Q: What does DFT-r2SCAN give for a (112)-oriented surface of Rh2ThB2C [I4/mmm]?
A: The vacuum work function is 3.99 eV.

Task: estimate the VASP (PBEsol) result for GaSb–AlSb alloy (25% AlSb) doped with Zn to 10^20.6 cm⁻³, grown at 700 °C, anion share 0.75 and a hydrogen partial pressure of 10^−1 bar, with a post-growth anneal at 400 °C.
Answer: log₁₀ of the free-hole density nh in cm⁻³ 20.60

Task: estimate the DFT-r2SCAN result for CaBeF4 [I41/a].
Answer: net magnetic moment μ 0.00 μB/atom

Q: What does DFT-r2SCAN give for Si: the Si(001) surface with 2 Cl and 2 Ge added, structure 5f7779?
A: The energy difference ΔE with respect to the starting configuration is -0.52 eV.

Task: estimate the r2SCAN+rVV10 result for a (211)-oriented surface of BiRhLi [F-43m].
Answer: specific surface energy 1.14 J m-2

Task: estimate the VASP (PBEsol with hybrid band edges) result for CuGaO2 (dopant: Li, doping density: 10^18.5/cm³, growth: 970 °C at anion share 0.54 and Cu share 1).
Answer: log₁₀ of the charge carried by compensating defects in e per cm³ 17.93

Q: What does r2SCAN+rVV10 give for a (10-12)-oriented surface of BiCuBa [P63/mmc]?
A: The specific surface energy is 0.72 J m-2.

Q: What does r2SCAN+rVV10 give for alpha-MgCl2 [R-3m]?
A: The E_exfol is 11.1 meV/Å^2.

Task: estimate the DFT-r2SCAN result for Ti5Ge3 [P63/mcm].
Answer: formation energy -0.75 eV atom⁻¹
When it is measured, the formation enthalpy is -558 kJ/mol (give or take 0.052, by the third law with an estimated entropy, at 298 K, by Knudsen effusion mass spectrometry).

Q: What does r2SCAN+rVV10 give for Ni4Ac3Si4 [I4/mmm]?
A: The net magnetic moment μ is 0.00 μB/atom.

Q: What does DFT-r2SCAN give for SrCa3O4 [I4/mmm]?
A: The formation energy is -3.12 eV atom⁻¹.

Q: What does DFT-PBE give for a (211)-oriented surface of B2 InY [Pm-3m]?
A: The vacuum work function is 3.32 eV.

Task: estimate the optB86b-vdW result for WTeSe [C2/m].
Answer: calculated E_gap 0.00 eV

Q: What does band alignment (HSE06, as a correction to r2SCAN) give for the (211) surface of AcAlO3 [Pm-3m] (against: InP)?
A: The HSE06 CBO vs. InP is 2.74 eV, the HSE06 valence band offset (hole barrier) from InP is 1.49 eV and the HSE06 min(CBO, VBO) vs. InP is 1.49 eV.

Task: estimate the DFT-r2SCAN result for Zn2CO4 [Pnma].
Answer: net magnetic moment μ 0.00 μB/atom

Q: What does DFT-r2SCAN give for LiBrO3 [P213]?
A: The formation energy is -0.61 eV atom⁻¹.
Experimentally, LiBrO3 (phase not stated) has a formation enthalpy of -356.4 kJ/mol, or -0.7388 eV/atom (single crystal, 298 K).

Q: What does DFT-r2SCAN give for B2 ZnTi?
A: The calculated density is 6.18 g/cm3, the E_compound − E_competing phases is 33 meV per atom, the cohesive energy is 3.31 eV atom⁻¹ and the DOS(EF) is 0.23 per eV per atom.

Q: What does vdW-DF-cx give for La2GeI2 [P-3m1]?
A: The calculated density is 5.46 g/cm3 and the E_compound − E_competing phases is -2 meV per atom.

Task: estimate the r2SCAN+rVV10 result for PbAuLu [F-43m].
Answer: formation energy -0.71 eV atom⁻¹

Q: What does HSE with exact exchange tuned to Koopmans' condition for each design give for a hole in rutile SnO2?
A: The self-trapping energy is 0.280 eV, the migration energy Em is 0.337 eV, the optical ionization energy is 1.69 eV and the residual energy after hole removal is 0.000 eV.

Q: What does DFT-PBE give for the (100) surface of B2 ScRu [Pm-3m]?
A: The specific surface energy is 2.10 J m-2.

Task: estimate the VASP (PBEsol with hybrid band edges) result for a 4H-SiC crystal grown in hydrogen (10^−1 bar, 1400 °C, anion share 0.5) with Al incorporated at 10^17.6 cm⁻³ and then heat-treated at 1200 °C (remark: hydrogen from H2 or its compound with the anion, whichever gives it the lower chemical potential).
Answer: log₁₀ of the free-hole density nh in cm⁻³ 15.63, acceptor binding energy 0.354 eV, log₁₀ of the charge carried by compensating defects in e per cm³ 12.98 and chemical potential excess over saturation -0.813 eV

Task: estimate the DFT-r2SCAN result for double perovskite NbAlCa2O6.
Answer: volume 11.1 Å^3/atom

Task: estimate the DFT-r2SCAN result for ZrO2: monoclinic ZrO2 with 1 C and 2 Si added, and 2 Zr removed, structure 0b00db.
Answer: energy difference ΔE with respect to the starting configuration -1.26 eV